DFT results

ordered TiSi₀.₅Ge₀.₅ (010) surface (space group P6̄m2), 3.5 Å thick film
functional: PBE
vacuum work function: 4.2 eV

NbWS₂Te₂ (space group Cm)
functional: r2SCAN+D3(BJ)
unit cell dimension a: 12.99 Å
b-axis length: 3.437 Å
c-axis length: 5.964 Å
calculated density: 7.525 g cm⁻³
mean nearest-neighbour (NN) spacing: 2.525 Å
angle between the a and c axes of the conventional cell: 98.84 degrees

Mg₂ZnO₃ (space group P2₁/m), neutral O vacancy (next to 3 Mg and 3 Zn), 24-atom supercell
functional: HSE03
calculated max. energy gap near EF: 3.116 eV
calculated ε(lowest unoccupied) − ε(highest occupied): 3.116 eV

Ti₂CO₂ (space group I4̄m2), N-for-C substitution, 1/5 substitution
functional: PBE+D3(BJ)
unit cell dimension a: 3.264 Å
c-axis length: 11.52 Å
average nearest-neighbor distance at the 4-coordinate dopant site: 2.011 Å
per-atom volume change ΔV/V0: -2.259 %

L12 Pd3Fe (space group Pm-3m), neutral Fe-on-Pd antisite, 32-atom cell
functional: PBEsol
mean outward relaxation of the nearest neighbours around the defect: -0.032 Å
maximum displacement of a host atom from its unrelaxed position: 0.046 Å

Ga3P2As (space group P3m1), (11-20) surface, 3.9 Å film
functional: PBEsol
ionization energy: 5.4 eV

ordered Cs₀.₅Rb₀.₅TlBr₀.₅Cl₂.₅ (space group Imm2)
functional: PBEsol
V/N: 35 Å^3/atom

ordered Al₀.₇₅Ga₀.₂₅Te₀.₅Se₀.₂₅S₀.₂₅ (space group P3m1)
functional: LDA
CBM effective mass: 0.43 m₀

calcium diazenide (space group I4/mmm)
functional: PBEsol
unit cell dimension a: 3.550 Å
c-axis length: 5.911 Å
calculated density: 3.035 g cm⁻³
mean nearest-neighbour (NN) spacing: 1.612 Å
min. internuclear distance: 1.253 Å
observed: a = 3.575, c = 5.984 Å (298 K, powder X-ray diffraction)

PdTaNbS₆, neutral Pd-on-S antisite (site 1 of 6) in a sheet, 27-atom cell, chemical potentials of the pure elements
functional: PBE
ΔEf: 1.9 eV

Sc3AlN4 (space group R-3m), (11-20) surface, 7.8 Å film
functional: r2SCAN
E_vac − E_CBM: 2.9 eV

zinc-blende GaSb (space group F-43m), (110) surface, 17.1 Å film
functional: LDA
calculated bandgap: 0.3 eV
observed: bulk GaSb (F-43m): band gap 0.67 eV (298 K)

YScAs₂ (110) surface (space group P4/mmm), 5.6 Å thick film
functional: PET-MAD-S 1.6 (machine-learned potential)
γ_surf: 0.7 J/m^2

Pb₄CdSTe₄ (space group R3m)
functional: PBEsol
CBM effective mass: 0.16 m₀

ordered Al₀.₅In₀.₅ (space group R3̄m), Si-for-In substitution, 1/16 substitution
functional: PBE
unit cell dimension a: 3.151 Å
average nearest-neighbor distance at the 12-coordinate dopant site: 3.040 Å
per-atom volume change ΔV/V0: -1.754 %

theta-alumina, Zr-for-Al substitution (4-fold site), 1/12 substitution
functional: PET-OMat-S (machine-learned potential)
ΔE_sub: 1.4 eV

calcium disilicide, slab model of the (112̄0) surface, ≈12 Å thick, Ca → Sr substitution at the outermost Ca sites
functional: PBEsol+D3(BJ)
vacuum work function: 3.5 eV

In₂AlSb₃ (space group I4̄m2), Ge-for-Al substitution, 1/5 substitution
functional: PBE
remark: doubtful
ΔE_sub: 0.8 eV

aluminum tantalate (001) surface (space group P2/c), 7.3 Å thick film
functional: r2SCAN
γ_surf: 1.8 J/m^2

1T-HfS2 (space group P-3m1), sheet, 2 layers
functional: HSE06@PBE
E_vac − E_CBM: 4.8 eV

calcium fluoride (010) surface (space group Pmc2₁), 4.2 Å thick film
functional: r2SCAN
ionization energy: 9.0 eV
observed: CaF2 (Fm-3m): ionisation energy 11.96 eV (printed as work function, Fermi energy plus half the gap)

MgCuAl2 (space group Cmcm), neutral Al interstitial, 32-atom cell, from the pure elements
functional: WC
remark: doubtful: it includes the strain energy of another functional's geometry
ΔEf: 2.1 eV

ordered In₀.₇₅Ga₀.₂₅Se₀.₇₅S₀.₂₅ (space group P3m1), Hg-for-Ga substitution, -1.6% biaxial strain in the (0001) plane (indexed on the ordered cell), 1 in 4
functional: PBEsol+D3(BJ)
remark: doubtful
net spin magnetization integrated over the cell: 0.000 Bohr magnetons
maximum local spin moment: 0.000 Bohr magnetons

ordered Mg₁.₅Zn₀.₅Si₀.₅Ge₀.₅O₄ (space group P3m1)
functional: vdW-DF
V/N: 12 Å^3/atom

ordered W₀.₅Mo₀.₅N (space group P3m1), O-for-N substitution (site 3 of 4), 1/16 substitution
functional: PBEsol
ΔE_sub: -0.8 eV

TiSnSe (space group P3m1), (11-20) surface, 5.0 Å film
functional: LDA
remark: doubtful: it includes the strain energy of another functional's geometry
γ_surf: 0.9 J/m^2

RuOs₃GeSn₃ (space group P1)
functional: MACE-MPA-0 (machine-learned potential)
GH: 75.35 GPa
VRH-averaged elastic modulus E: 196.6 GPa
highest Gamma-point phonon wavenumber of the calculated cell: 230.6 cm-1
ΔH_mix relative to Ru₄GeSn₃ (R3) and Os₄GeSn₃ (R3): -3.564 meV atom⁻¹
Poisson's ratio (Hill): 0.304
speed of sound (longitudinal, polycrystalline): 4.431 km/s

V₃Co₂NiSi₃ (space group P3m1), Pd-for-Ni substitution, 1/4 substitution
functional: r2SCAN
remark: doubtful
mean density of states in a window of roughly ±0.4 eV centred on EF: 0.373 states/eV per atom
DOS spin polarization near EF: 40.28 %
net spin magnetization integrated over the cell: 4.051 Bohr magnetons
maximum local spin moment: 0.881 Bohr magnetons

AgP₂VSe₆ (space group C2), 2D slab, thickness of 2 layers
functional: PBE+D3(BJ)
maximum local spin moment: 1.833 Bohr magnetons

ordered Si₀.₁₂₅Ge₀.₈₇₅ (space group Cmm2), Al-for-Ge substitution (site 4 of 4), (110)-oriented, in-plane biaxial strain of -1%, 1 of 28 sites doped
functional: mBJ
calculated max. energy gap near EF: 0.691 eV
calculated ε(lowest unoccupied) − ε(highest occupied): 0.000 eV

NbW₃Se₃STe₄ (space group Pm)
functional: optB88-vdW
remark: doubtful
mean density of states in a window of roughly ±0.4 eV centred on EF: 0.316 states/eV per atom

4H-zinc sulfide (112̄0) surface, 7.6 Å thick film
functional: PBEsol
E_vac − E_CBM: 3.5 eV
observed: ZnS (zincblende, F-43m): electron affinity 3.9 eV